Simulation summary

compound  space group  case  method  remark  result  experiment
HfZrNi2Au  Cmmm  ε_biax = -1% in the (001) plane  revTPSS  doubtful  density of electronic states g(E) within roughly 0.2 eV on either side of the Fermi level 0.605 states/eV per atom  -
MnRu4CuGa2  P4/mmm  -  DFT-LDA  -  formation energy per atom -0.05 eV/atom  -
Sr2PbB3P3O15  C2  +3% strain applied along the [100] axis  r2SCAN meta-GGA  -  average volume per atom 11.9 Å3/atom  -
C8H12S4  P-1  pressurized to 0.5 GPa  DFT-LDA  -  conduction-band effective mass 2.44 mₑ  -
Mg2Sc3MnS8  R-3m  pressurized to 3 GPa  HSE06 hybrid DFT  -  magnetic moment 0.29 μB per atom  -
Zr2Ti2CN3  R3m  +2.4% uniaxial strain along [0001]  revTPSS  -  density of electronic states g(E) within roughly 0.2 eV on either side of the Fermi level 0.346 states/eV per atom  -
In3AuAl3Ge2  P-62m  -  r2SCAN meta-GGA  doubtful  density of electronic states g(E) within roughly 0.2 eV on either side of the Fermi level 0.326 states/eV per atom  -
PtTiMoS6  P3m1  -  HSE06 hybrid DFT  doubtful: it includes the strain energy of another functional's geometry  formation energy per atom -0.77 eV/atom  -
Ga2Al4Sb5As  Cm  -  PET-MAD-S 1.6 (machine-learned potential)  -  shear modulus (VRH average) 29.52 GPa; VRH Young's modulus 74.60 GPa; νH 0.264; Vickers hardness (empirical model) 4.458 GPa; longitudinal acoustic velocity (polycrystalline average) 4.487 km s⁻¹; isotropic aggregate VS 2.542 km s⁻¹  -
GeSbF5  P1  -  HSE06 hybrid DFT  doubtful: it includes the strain energy of another functional's geometry  formation energy per atom -2.23 eV/atom  -
SrMg5Ga2  Immm  -  PET-OMAD-S (machine-learned potential)  -  shear modulus (VRH average) 24.22 GPa; VRH Young's modulus 59.67 GPa; νH 0.232; longitudinal acoustic velocity (polycrystalline average) 4.758 km s⁻¹; isotropic aggregate VS 2.811 km s⁻¹; Debye temperature (elastic) 323.2 K  -
Ga2SiO5  Pnma  -  HSE06 hybrid DFT  -  computed Eg^dir 5.485 eV  -
monoclinic Pt3Si  -  -3% (100) biaxial strain, out-of-plane dimension fixed  r2SCAN meta-GGA  -  density of electronic states g(E) within roughly 0.2 eV on either side of the Fermi level 0.183 states/eV per atom; E_strain 46.61 meV/atom; average in-plane stress (σxx + σyy)/2 (tensile > 0) -18.29 GPa  -
MgSb2O6  P-421m  -  r2SCAN meta-GGA  -  conduction-band effective mass 0.25 mₑ  -
MoMnAs  P4_2/mmc  -  r2SCAN+rVV10  -  average volume per atom 14.9 Å3/atom  -
TiSnPtS6  P-31c  -  MS-PBEl  -  computed bandgap energy 0.89 eV  -
CuInSeS  C2  50% unlike-species pairs, P1 ordering  GGA-PBEsol  -  average volume per atom 22.4 Å3/atom  -
CClN  I4mm  -  rVV10  -  average volume per atom 22.5 Å3/atom  CClN (Pmmn): volume = 21.63 Å³/atom (diffraction)
Au6Si  R-3  -  GGA-PBEsol  -  formation energy per atom 0.04 eV/atom  -
C6H5N3OS  P2_1  pressurized to 6 GPa  r2SCAN+D3(BJ)  doubtful  conduction-band effective mass 6.12 mₑ  -
Mg8Ag6AlGa  I4/mmm  -  HISS  -  average volume per atom 18.6 Å3/atom  -
KScIn2Br6  R3  pressurized to 6 GPa  r2SCAN meta-GGA  -  average volume per atom 27.8 Å3/atom  -
MnCo  Pnma  -  HSE06 hybrid DFT  -  density of electronic states g(E) within roughly 0.2 eV on either side of the Fermi level 0.599 states/eV per atom  -
Al4SnGeTe2  I-4  -  HSE06 hybrid DFT  -  average volume per atom 28.5 Å3/atom  -